Computed values

Calculations on neutral interstitial strontium in MoSr3O6 (space group R-3, rhombohedral) (supercell of 40 atoms) with RS-DDH (remark: doubtful) yield a calculated widest gap in the density of states around EF of 2.487 eV. In experiments on MgNa4Si2Se6 (C2), the band gap is 2.85 eV (UV-vis-NIR diffuse reflectance). With DD-RSH-CAM, we obtain for MgNa4Si2Se6 (space group C2, monoclinic) a calculated widest gap in the density of states around EF of 4.398 eV and a calculated HOMO-LUMO energy gap ΔEHL of 4.398 eV. With DFT (r2SCAN), we obtain for a neutral Ni vacancy (site 2 of 3) in Ba6Ni5O15 (space group R32) (26-atom cell) a calculated widest gap in the density of states around EF of 1.124 eV and a calculated HOMO-LUMO energy gap ΔEHL of 0.000 eV. Calculations on silver substituting for gold in InAuHf (space group F-43m, cubic) (1 in every 16 substituted) with hybrid DFT (HSE06) yield a calculated widest gap in the density of states around EF of 0.595 eV and a calculated HOMO-LUMO energy gap ΔEHL of 0.595 eV. Measurements on LiNbO3 (R3c) find an optical gap of 3.83 eV (optical absorption). Calculations on ferroelectric LN (space group R3c, rhombohedral) with r2SCANh yield a calculated widest gap in the density of states around EF of 4.902 eV and a calculated HOMO-LUMO energy gap ΔEHL of 4.902 eV. With r2SCAN50, we obtain for antimony substituting for selenium in MnCs2Se2 (space group Ibam, orthorhombic) (1 in every 12 substituted) (remark: not the ground state; doubtful) a calculated widest gap in the density of states around EF of 3.287 eV, a calculated HOMO-LUMO energy gap ΔEHL of 3.287 eV, a net spin magnetic moment per cell of 29 Bohr magnetons and a largest atomic spin magnetic moment of 4.607 Bohr magnetons. Experimentally, LaVO4 (P21/c) has a band gap of 3.4 eV (monoclinic monazite, powder, 300 K, diffuse reflectance). With DFT-LDA, we obtain for m-lanthanum vanadate a calculated widest gap in the density of states around EF of 3.591 eV and a calculated HOMO-LUMO energy gap ΔEHL of 3.591 eV. Calculations on MnNa2SiSe4 (space group P-4, tetragonal) with evGW@r2SCAN yield a calculated widest gap in the density of states around EF of 3.821 eV and a calculated HOMO-LUMO energy gap ΔEHL of 3.821 eV. Calculations on Cd3Zn2Se4Te (space group R3m) with hybrid DFT (HSE06) yield a calculated widest gap in the density of states around EF of 0.730 eV and a calculated HOMO-LUMO energy gap ΔEHL of 0.730 eV. With GW (G0W0@PBEsol), we obtain for HfSnSi2O7 (space group C2, monoclinic) a calculated widest gap in the density of states around EF of 4.598 eV and a calculated HOMO-LUMO energy gap ΔEHL of 4.598 eV. In experiments on Zn2MgO3 (alloy, P63mc), the band gap is 3.99 eV (film, optical transmission). With PBE0, we obtain for Zn2MgO3 (space group P3m1, trigonal) a calculated widest gap in the density of states around EF of 3.666 eV and a calculated HOMO-LUMO energy gap ΔEHL of 3.666 eV. Calculations on PbCs2F6 (space group P-3m1, trigonal) with B1WC yield a calculated widest gap in the density of states around EF of 5.549 eV and a calculated HOMO-LUMO energy gap ΔEHL of 5.549 eV. Calculations on Ga4In3P5As2 (space group Cm, monoclinic) with hybrid DFT (HSE06) yield a calculated widest gap in the density of states around EF of 1.086 eV and a calculated HOMO-LUMO energy gap ΔEHL of 1.086 eV. Calculations on a neutral selenium vacancy (site 2 of 2) in Li2RbCsSe2 (space group P4mm, tetragonal) (supercell of 48 atoms) with hybrid DFT (HSE06) yield a calculated widest gap in the density of states around EF of 2.156 eV and a calculated HOMO-LUMO energy gap ΔEHL of 1.172 eV. With hybrid DFT (HSE06), we obtain for a neutral Ga-on-As antisite in GaAl4P4As (space group R3m) (70-atom cell) a calculated widest gap in the density of states around EF of 0.771 eV and a calculated HOMO-LUMO energy gap ΔEHL of 0.000 eV. With DFT-LDA, we obtain for neutral interstitial nitrogen in Zr2N2O (space group I4/mmm, tetragonal) (supercell of 25 atoms) a calculated widest gap in the density of states around EF of 0.683 eV and a calculated HOMO-LUMO energy gap ΔEHL of 0.683 eV. With PBE0, we obtain for Hg substituting for Ga in Mg2GaPN4 (space group Pmn21) (1 in 4) a calculated widest gap in the density of states around EF of 2.245 eV, a net spin magnetic moment per cell of 1 Bohr magnetons and a largest atomic spin magnetic moment of 0.458 Bohr magnetons. Calculations on TiHfPb2O6 (space group Cm, monoclinic) with hybrid DFT (HSE06) yield a calculated widest gap in the density of states around EF of 3.876 eV and a calculated HOMO-LUMO energy gap ΔEHL of 3.876 eV. With hybrid DFT (HSE06), we obtain for Bi substituting for Ta in LaTaO4 (space group Cmc21) (1 in 4) a calculated widest gap in the density of states around EF of 3.984 eV and a calculated HOMO-LUMO energy gap ΔEHL of 3.984 eV. With r2SCAN+D3(BJ), we obtain for arsenic substituting for bismuth in Bi2Ge3O9 (space group P6_3/m, hexagonal) (1 in every 4 substituted) a calculated widest gap in the density of states around EF of 3.921 eV and a calculated HOMO-LUMO energy gap ΔEHL of 3.921 eV. When ZnCo2O4 (Fd-3m) is measured, the optical gap is 2.26 eV (film, optical transmission). Calculations on a neutral Zn-on-Co antisite in ZnCo2O4 (space group Fd-3m) (28-atom cell) with DD-r2SCANH yield a calculated widest gap in the density of states around EF of 1.886 eV, a calculated HOMO-LUMO energy gap ΔEHL of 0.249 eV, a net spin magnetic moment per cell of 1 Bohr magnetons and a largest atomic spin magnetic moment of 0.213 Bohr magnetons. With hybrid DFT (HSE06), we obtain for a neutral phosphorus vacancy (site 2 of 8) in Al7GaP8 (space group P3m1, trigonal) (supercell of 48 atoms) a calculated widest gap in the density of states around EF of 1.276 eV, a calculated HOMO-LUMO energy gap ΔEHL of 0.000 eV, a net spin magnetic moment per cell of 1 Bohr magnetons and a largest atomic spin magnetic moment of 0.180 Bohr magnetons. Calculations on a neutral Zn vacancy in Ba2ZnO2Cl2 (space group C2/m) (28-atom cell) with DD-r2SCANH (remark: doubtful) yield a calculated widest gap in the density of states around EF of 4.865 eV. With M06-HF, we obtain for Pb5SSe3Te (space group Cm, monoclinic) a calculated widest gap in the density of states around EF of 5.475 eV and a calculated HOMO-LUMO energy gap ΔEHL of 5.475 eV. Calculations on CaPS3 (space group P2_1/c, monoclinic) with hybrid DFT (HSE06) yield a calculated widest gap in the density of states around EF of 4.295 eV and a calculated HOMO-LUMO energy gap ΔEHL of 4.295 eV. With DD-r2SCANH, we obtain for Zn4SSe3 (space group I-42m, tetragonal) a calculated widest gap in the density of states around EF of 2.898 eV and a calculated HOMO-LUMO energy gap ΔEHL of 2.898 eV. Calculations on bromine substituting for oxygen (site 3 of 3) in thortveitite-type scandium disilicate (1 in every 21 substituted) with DFT (PBEsol) yield a calculated widest gap in the density of states around EF of 4.127 eV and a calculated HOMO-LUMO energy gap ΔEHL of 0.000 eV. Calculations on Si substituting for P in B4PAs2Sb (space group Pmm2) (1 in 8) with hybrid DFT (HSE06) yield a calculated widest gap in the density of states around EF of 1.231 eV and a calculated HOMO-LUMO energy gap ΔEHL of 0.000 eV. In experiments on ZnO (hexagonal), the band gap is 3.3 eV (298 K, direct, approximate). Calculations on rock-salt ZnO (space group Fm-3m) with HSE12 yield a calculated widest gap in the density of states around EF of 3.303 eV and a calculated HOMO-LUMO energy gap ΔEHL of 3.303 eV. With r2SCAN0, we obtain for CuSc5S8 (space group F-43m, cubic) a calculated widest gap in the density of states around EF of 2.995 eV and a calculated HOMO-LUMO energy gap ΔEHL of 2.995 eV. Calculations on magnesium substituting for lithium in 2H-TaLiS2 (space group P6_3/mmc, hexagonal) (1 in every 8 substituted) with DFT (r2SCAN) yield a calculated widest gap in the density of states around EF of 0.661 eV and a calculated HOMO-LUMO energy gap ΔEHL of 0.000 eV. With HISS, we obtain for HfH2Se2 (space group P-1, triclinic) a calculated widest gap in the density of states around EF of 1.712 eV and a calculated HOMO-LUMO energy gap ΔEHL of 1.712 eV.